DFT results

At the LDA level, O₅TaV (Pm, no. 6) shows a lattice parameter a of 3.738 Å, a unit-cell edge length b of 3.598 Å, a length of lattice vector c of 6.287 Å, a calculated density of 6.231 g/cm3, a mean nearest-neighbour distance of 1.810 Å and an angle β between the conventional lattice vectors a and c of 100.6 degrees. According to PBEsol, klockmannite CuSe (P63/mmc) (+1.6% biaxial strain in the (0001) plane) has a lattice parameter a of 4.024 Å, a length of lattice vector c of 17.06 Å, a calculated density of 5.934 g/cm3, a mean nearest-neighbour distance of 2.378 Å, a min. Cu–1NN distance of 2.323 Å and a maximum first-shell bond length around copper of 2.436 Å. When unstrained CuSe (P63/mmc) is measured, the density is 6 g/cm³. When unstrained CuSe (covellite type (B18), P63/mmc) is measured, a = 3.94, c = 17.25 Å. At the r2SCAN level, As₈Ge₃Sn₃ (R3̄m, no. 166) shows a lattice parameter a of 7.953 Å, a length of lattice vector c of 18.82 Å, a calculated density of 5.669 g/cm3, a mean nearest-neighbour distance of 2.569 Å, a min. Ge–1NN distance of 2.478 Å and a maximum first-shell bond length around germanium of 2.631 Å. According to PBEsol, O₆Si₂Zr (C222, no. 21) (+2.4% biaxial strain parallel to (001)) has a lattice parameter a of 5.311 Å, a unit-cell edge length b of 10.15 Å, a length of lattice vector c of 5.815 Å, a calculated density of 2.579 g/cm3, a mean nearest-neighbour distance of 1.665 Å and a min. O–1NN distance of 1.629 Å. At the PBEsol level, CdGeH₂O₄ (Pm, no. 6) (-1% biaxial strain parallel to (001)) shows a lattice parameter a of 4.531 Å, a unit-cell edge length b of 3.003 Å, a length of lattice vector c of 5.186 Å, a calculated density of 5.912 g/cm3, a mean nearest-neighbour distance of 1.396 Å and a maximum first-shell bond length around cadmium of 2.771 Å. At the PBE level, tetragonal strontium carbide (I4/mmm, no. 139) (uniaxially strained by -1.5% along [110]) shows a lattice parameter a of 4.094 Å, a length of lattice vector c of 6.814 Å, a calculated density of 3.248 g/cm3, a mean nearest-neighbour distance of 1.766 Å, a min. C–1NN distance of 1.262 Å and a maximum first-shell bond length around carbon of 1.262 Å. Experimentally, unstrained SrC2 (I4/mmm) has a = 4.114, c = 6.766 Å (diffraction) and a density of 3.26 g/cm³ (X-ray density). According to r2SCAN, TaNb2WO8 (P-1) has a lattice parameter a of 4.952 Å, a unit-cell edge length b of 5.655 Å, a length of lattice vector c of 5.703 Å, a calculated density of 8.115 g/cm3, a mean nearest-neighbour distance of 1.994 Å and a min. O–1NN distance of 1.962 Å. According to PBEsol, Co3Au (Pm-3m) has a lattice parameter a of 3.642 Å, a calculated density of 12.85 g/cm3 and a mean nearest-neighbour distance of 2.575 Å. At the PBE level, NaNi₂PdSb₂ (Cmmm, no. 65) shows a lattice parameter a of 5.508 Å, a unit-cell edge length b of 10.30 Å and a length of lattice vector c of 4.053 Å. At the PBEsol level, Ge₂O₈SiZr (Cmmm, no. 65) (-0.8% biaxial strain parallel to (001)) shows a lattice parameter a of 6.168 Å, a unit-cell edge length b of 6.370 Å, a length of lattice vector c of 5.943 Å, a calculated density of 5.583 g/cm3, a mean nearest-neighbour distance of 1.859 Å and a min. Ge–1NN distance of 1.885 Å. According to PBE+D3(BJ), NbS₆SnTi (P3m1, no. 156) (uniaxially strained by +2% along [112̄0]) has a lattice parameter a of 3.465 Å, a length of lattice vector c of 16.99 Å, a calculated density of 4.198 g/cm3, a mean nearest-neighbour distance of 2.480 Å, a min. Sn–1NN distance of 2.523 Å and a maximum first-shell bond length around tin of 2.542 Å. According to PBE, FeNiPdPt (Pmmm, no. 47) (-3.6% biaxial strain parallel to (010)) has a lattice parameter a of 3.544 Å, a unit-cell edge length b of 4.003 Å, a length of lattice vector c of 3.729 Å, a calculated density of 13.06 g/cm3, a mean nearest-neighbour distance of 2.572 Å and a min. Pd–1NN distance of 2.572 Å.